Calculated properties

At the PBEsol level, a (110) film of NbO (about 8 Å thick, with Ru for the outermost Nb) shows a mean distance to the nearest neighbour of 2.019 Å and a height between the outermost atoms of 5.796 Å.

According to PBE, the (112̄0) facet of ordered InP₀.₅As₀.₅ (P3m1, no. 156) (6.3 Å thick film) has an electron affinity of 4.10 eV.

At the PBEsol level, the lead tin oxide PbSn₂O₃ (P2₁/m, no. 11) shows a formation energy of -1.31 eV per atom.

At the EAM (force field) level, the Fe-Co-Pt-Ni compound Fe₂CoPt₃Ni₂ (R3m, no. 160) shows a volume of 12.5 Å³ per atom.

At the LDA level, a neutral Al vacancy in ReO3-type aluminum trifluoride (cell size N_atoms = 32) shows a net spin moment of the cell of 3 μB and a largest spin moment on one atom of 0.441 μB.

According to LDA, a sheet of Ge2MnTe4 (R3m) (2 layers) has a calculated band gap of 0.00 eV.

At the r²SCAN level, the (110) facet of β-silicon carbide (12.4 Å thick hydrogen-passivated film) (remark: doubtful: it includes the strain energy of another functional's geometry) shows a surface energy relative to the bulk and H2 molecules of -0.044 J/m².

According to PBE+D3, neutral antisite Zn on the Cd sublattice in ordered Zn₀.₅Cd₀.₅CO₃ (R3̄, no. 148) (40-atom host supercell, chemical potentials taken from the elemental phases) (remark: doubtful: it includes the strain energy of another functional's geometry) has a formation energy of 0.13 eV.

According to HSE06@PBE, ordered Cd₀.₂Mg₀.₈O (Cm, no. 8) has a calculated band gap of 3.29 eV.

At the PBEsol level, the lithium silver sulfide LiAgS (I4/mmm, no. 139) shows a hole mass (harmonic mean over directions) of 1.329 m_e.

At the MACE-MPA-0 (machine-learned potential) level, the Pt-In-Sn compound PtInSn (Pmmn, no. 59) (remark: without LO-TO splitting) shows a highest zone-center phonon of 154 cm⁻¹.

According to PBE+D3(BJ), a neutral Zn vacancy in zinc silicon nitride (P3m1, no. 156) (cell size N_atoms = 36) (remark: doubtful) has a calculated widest gap near the Fermi level of 0.870 eV.

According to PBE, a neutral C vacancy in Hf₄Al₂CN (P3̄m1, no. 164) (32-atom host supercell, chemical potentials taken from the elemental phases) has a formation energy of 3.12 eV.

At the LDA level, the vanadium tin sulfide VSnS₄ (C2/m, no. 12) shows a calculated band gap of 0.00 eV.

At the PBEsol level, the (101̄0) facet of chromium manganese telluride CrMnTe₂ (P3̄m1, no. 164) (14.2 Å thick film) shows a density of states within about 0.2 eV of the Fermi level of 0.567 states/eV per atom, a spin polarisation near the Fermi level of 0.96 % and a largest spin moment on one atom of 3.797 μB.

According to PBE+D3(BJ), the (001) facet of rutile germanium oxide (7.3 Å thick film) has an ionization energy of 7.03 eV.

At the SevenNet-0 (machine-learned potential) level, a neutral H interstitial in GeSi7 (R3m) (under +1% of biaxial strain in the (0001) plane ({111} on the underlying cubic axes), 32-atom cell, from the pure elements) shows a formation energy of 0.77 eV.

According to PBEsol, the (010) surface of Ga2Al3P5 (Cm) (3.9 Å film) has an electron affinity of 3.85 eV.

At the r²SCAN level, Ga2Al2PNSb2 (P2) shows a bulk modulus of 76 GPa.

At the SevenNet-0+D3(BJ) (machine-learned potential) level, iridium(III) bromide (C2/m, no. 12) shows a volume of 26.2 Å³ per atom. Experiment gives it a volume of 25.96 Å³/atom (diffraction).

According to PBE, Zn2SnGeN4 (Pc) has an electron effective mass of 0.11 electron masses.

At the LDA level, L12 La3In (Pm-3m) shows a density of states within about 0.4 eV of the Fermi level of 1.198 states/eV per atom.

At the HSE03 level, a sheet of 3R-MoSSe (layer count 4) (remark: doubtful: the step to a band edge, which was taken from another method's bands, may not hold here) shows a calculated smallest direct gap of 0.518 eV.

At the PBEsol level, the (100) surface of Pb2Be2MgS5 (C2/m) (6.4 Å film) shows an electron affinity of 4.73 eV.

According to PBEsol, the (100) facet of cobalt monoboride (Pnma, no. 62) (10.2 Å thick film) has a density of states at the Fermi level of 0.433 states/eV per atom.

According to PBE, a neutral Sc vacancy (site 3 of 3) in Y2Sc3InN6 (Pm) (36-atom cell, from the pure elements) has a formation energy of 8.93 eV.

According to PBE, MgZnO2 (R-3m) has a volume of 9.9 Å³ per atom.

At the PBEsol level, a neutral Mo vacancy in ordered Mo₀.₅W₀.₅N (P6̄m2, no. 187) (32-atom host supercell, chemical potentials taken from the elemental phases) shows a formation energy of -0.39 eV.

According to optB88-vdW, Cl substituting for S (site 1 of 4) in Ta3NbS8 (Pmm2) (1 in 16) (remark: doubtful: it includes the strain energy of another functional's geometry) has a substitution energy of -0.75 eV.

At the PET-MAD-S 1.6 (machine-learned potential) level, P-site C in Ga₂NP (P3m1, no. 156) (1 in every 9 substituted) shows a substitution energy of 1.38 eV.

At the PBE level, the (001) facet of ordered In₀.₅Ga₀.₅Bi (P4₂/nmc, no. 137) (9.9 Å thick film) (remark: doubtful) shows a density of states within about 0.2 eV of the Fermi level of 0.371 states/eV per atom.

According to PBEsol, delta′-dititanium nitride (I4₁/amd, no. 141) has a density of states at the Fermi level of 0.403 states/eV per atom.